{"formula": "Cd3MgS2Se2", "sg": "Cmmm", "xc": "M06", "calculated smallest direct gap [eV]": 1.142}
{"formula": "Cs2Na2HfSe4", "sg": "C222, no. 21", "xc": "r²SCAN", "mean electron effective mass [electron masses]": 0.50}
{"formula": "Ge2Si3", "sg": "Imma, no. 74", "case": "biaxially strained by +1% in the (010) plane", "xc": "MACE-MPA-0 (machine-learned potential)", "energy relative to the unstrained cell [meV/atom]": 2.174, "mean in-plane stress, positive in tension [GPa]": 1.603}
{"formula": "Ta4CrC4", "sg": "I4/m", "case": "on the lattice of Ta4NbC4", "xc": "GGA-PBEsol", "net magnetic moment [μB per atom]": 0.0}
{"formula": "InO", "sg": "Immm", "xc": "r2SCAN-L", "mean electron effective mass [electron masses]": 0.13}
{"formula": "Bi2GeN", "sg": "P63/mmc, no. 194", "xc": "GGA-PBEsol", "density of states within about 0.2 eV of the Fermi level [states/eV per atom]": 0.402}
{"formula": "Fe4STe3", "sg": "P4mm", "case": "+4.5% biaxial strain in the (001) plane, other dimensions held", "xc": "rev-vdW-DF2", "net magnetic moment [μB per atom]": 0.5}
{"formula": "UAu4Al", "sg": "F-43m, no. 216", "xc": "MACE-MPA-0 (machine-learned potential)", "longitudinal speed of sound in a polycrystal [km/s]": 2.965, "transverse speed of sound in a polycrystal [km/s]": 1.067, "elastic Debye temperature [K]": 132.2}
{"formula": "Ba2CuSi2O7", "sg": "P-421m, no. 113", "case": "at p = 6 GPa", "xc": "r2SCAN+rVV10", "volume [Å³ per atom]": 14, "measured": "Ba2CuSi2O7 (P-421m) at ambient pressure: volume = 15.19 Å³/atom (diffraction)"}
{"formula": "Mo6Ru7", "sg": "R-3m, no. 166", "xc": "optB88-vdW", "calculated band gap [eV]": 0.0}
{"formula": "TlIBr6", "sg": "R-3m, no. 166", "xc": "GGA-PBEsol", "remark": "doubtful", "hole mass (harmonic mean over directions) [m_e]": 1.091}
{"formula": "Cd4Mg6TeS3Se6", "sg": "Pm, no. 6", "xc": "GGA-PBEsol", "density [g/cm³]": 4.053, "mean distance to the nearest neighbour [Å]": 2.538, "lattice constant a [Å]": 7.313, "lattice constant b [Å]": 4.224, "lattice constant c [Å]": 17.32, "β of the conventional cell [°]": 97.95}
{"formula": "C4H4TlI3N2", "sg": "P-1", "case": "+0.75% uniaxial strain along [010]", "xc": "rVV10", "remark": "doubtful", "mean electron effective mass [electron masses]": 1.52}
{"formula": "1T-titanium disulfide", "case": "uniaxially strained by +2% along [0001], zero transverse strain", "xc": "MVS", "calculated smallest direct gap [eV]": 0.684}
{"formula": "Ge2SeTe", "sg": "Cm", "xc": "rev-vdW-DF2", "energy relative to the R3m order with 40% unlike pairs [meV/atom]": 4.183}
{"formula": "HgIn4As4S", "sg": "R3m, no. 160", "xc": "r²SCAN", "formation energy [eV per atom]": -0.4}
{"formula": "ScGa2YN4", "sg": "Pmm2, no. 25", "xc": "GGA-PBEsol", "lowest optical phonon at the zone centre (negative if imaginary) [cm⁻¹]": 107.3, "mean electronic relative permittivity": 6.884, "onset of strong absorption (10 per μm) [eV]": 3.057, "reflectance at 589 nm [%]": 24.70, "refractive index at 589 nm": 2.976, "extinction coefficient at 589 nm": 0.021}
{"formula": "TiTaMoCo", "sg": "Imm2, no. 44", "xc": "SOGGA11", "net magnetic moment [μB per atom]": 0.0}
{"formula": "Fe4AuGeC2", "sg": "P-6m2, no. 187", "xc": "GGA-PBEsol", "elastic constant C13 [GPa]": 167.9, "elastic constant C33 [GPa]": 291.6, "elastic constant C44 [GPa]": 52.89, "largest spin moment on one atom [μB]": 1.514, "Poisson's ratio (Hill average)": 0.370, "longitudinal speed of sound in a polycrystal [km/s]": 5.440}
{"formula": "K2SrCdSb2", "sg": "P-4m2, no. 115", "case": "keeping the Rb2SrCdSb2 lattice", "xc": "HSE06", "mean electron effective mass [electron masses]": 0.12}
{"formula": "Ir2Cu3Al3", "sg": "P3m1, no. 156", "xc": "revTPSS", "remark": "doubtful: it includes the strain energy of another functional's geometry", "formation energy [eV per atom]": -0.3}
{"formula": "Ti3Co2NiSi3", "sg": "Amm2, no. 38", "xc": "GGA-PBEsol", "formation energy [eV per atom]": -0.9}
{"formula": "WRu5Al4", "sg": "P4/mmm", "case": "at 5 GPa", "xc": "MS-PBEl", "density of states within about 0.2 eV of the Fermi level [states/eV per atom]": 0.706}
{"formula": "ScInBr6", "sg": "Fm-3m, no. 225", "xc": "r²SCAN", "volume [Å³ per atom]": 38}